Calculated properties

At the r²SCAN level, Sr2CdO3 (Immm, orthorhombic) shows a V/N of 15.7 A^3/atom.

According to PET-OMat-S (machine-learned potential), tetragonal PtS (at 3 GPa) has a V/N of 18.5 A^3/atom. As measured, PtS (P42/mmc) at ambient pressure has a volume of 18.36 Å³/atom (diffraction).